Computed values

trilead tetraoxide [Pbam] was studied in HSE06 hybrid DFT, where its longest distance from O to its first shell of neighbours equals 2.501 Å.
Hf2Ti4AgSb [Pm] was studied in AM05, where its density of states within about 0.2 eV of the Fermi level equals 0.918 states/eV per atom.
Within PET-OMat-S (machine-learned potential), Rh2Ni3 [Immm] (under biaxial strain of -1.5% in the (001) plane) is found to have an energy relative to the unstrained cell of 5.956 meV/atom and a mean in-plane stress, positive in tension of -5.264 GPa.
Within DFT (PBEsol), NiAg2Sn3 [P3m1] is found to have a density of states within about 0.2 eV of the Fermi level of 0.535 states/eV per atom.
Within DFT (PBEsol), BaPtSi3 [I4mm] (-1.5% biaxial strain in the (001) plane) is found to have a lowest optical phonon at the zone centre (negative if imaginary) of 119.8 cm⁻¹.
Within r2SCANh, Ga2Se2Te [I41md] (under biaxial strain of +0.75% in the (001) plane) is found to have a calculated smallest direct gap of 2.733 eV.
Within DFT (PBEsol), CoPd3Pt3 [R3m] ((11-20)-layered antiferromagnetic order) is found to have a net magnetic moment of 0.00 μB/atom.
Within DFT (PBEsol), Pb4SnSe2Te3 [R-3m] (under biaxial strain of +0.75% in the (0001) plane) is found to have a calculated band gap of 0.17 eV.
Within PET-OMAD-S+D3(BJ) (machine-learned potential), CsHBr2 [I4/mcm] ([110], [001] shear strain component = +0.75%) is found to have an energy relative to the unstrained cell of 0.033 meV/atom and a shear stress of 0.047 GPa.
Within HSE06 hybrid DFT, La2YMn4Sn4 [Immm] (pressure: 4 GPa) (remark: not the ground state) is found to have a calculated band gap of 0.00 eV.
Ga4B3N7 [R3m] was studied in r2SCAN meta-GGA, where its volume equals 9.0 Å³/atom.
Within WC, TlInF6 [R-3] (remark: doubtful: it includes the strain energy of another functional's geometry) is found to have a formation energy of -2.11 eV/atom.
Within r2SCAN meta-GGA, VPd2 [Immm] is found to have a density of states within about 0.2 eV of the Fermi level of 0.806 states/eV per atom and a mean Fermi velocity of 4.156 10⁵ m/s.
Within SevenNet-l3i5 (machine-learned potential), Sr3Mg4Y [P4/mmm] (remark: without LO-TO splitting) is found to have a highest zone-center phonon frequency of 165 cm-1.
BaCdO2 [P4/mmm] was studied in MACE-MPA-0 (machine-learned potential), where its elastic constant C44 equals 36.47 GPa, its Poisson's ratio (Hill average) equals 0.302, its longitudinal speed of sound in a polycrystal equals 4.340 km/s, its transverse speed of sound in a polycrystal equals 2.310 km/s and its elastic Debye temperature equals 293.2 K.
Within HSE06 hybrid DFT, Cs2TiClBr5 [I4mm] is found to have a calculated smallest direct gap of 2.755 eV.
MgAg2GeSe4 [I-42m] was studied in HSE06 hybrid DFT, where its calculated band gap equals 1.22 eV.
SnGe4Si [P3m1] was studied in PET-OMAD-S (machine-learned potential), where its formation energy equals 0.05 eV/atom.
rock-salt RbF [Fm-3m] (-1% uniaxial strain along [110]) was studied in GW (G0W0 from PBEsol), where its calculated band gap equals 9.08 eV. As measured, unstrained RbF (Fm-3m) has an optical gap of 9.5 eV (lowest absorption peak).
Sc3Ag3MnSe8 [R-3m] was studied in r2SCAN meta-GGA, where its net magnetic moment equals 0.21 μB/atom.
Within r2SCAN+D3(BJ), WTiS2Se2 [P-6m2] (under biaxial strain of +2.4% in the (0001) plane) (remark: doubtful: the average over energy may be far from the value at the Fermi level itself, and can even change the other way) is found to have a density of states within about 0.2 eV of the Fermi level of 0.503 states/eV per atom.
Within PBEsol+DMFT, MoNi9As2 [P4/mmm] is found to have a largest lasting moment of a d shell in the paramagnet of 0.310 μB, a largest instantaneous moment of a d shell of 1.801 μB and a mass enhancement of the quasiparticles of 1.472.
Within HSE06 hybrid DFT, InAl3AsSb3 [Amm2] is found to have a calculated smallest direct gap of 1.020 eV and a median energy of the optical transitions of 4.246 eV.
Within rVV10, TiVS2Se2 [P-3m1] is found to have a Young's modulus (Hill average) of 65.82 GPa, an elastic constant C11 of 120.1 GPa, an elastic constant C12 of 22.76 GPa, an elastic constant C13 of 15.68 GPa, an elastic constant C33 of 48.47 GPa and an elastic constant C44 of 14.70 GPa.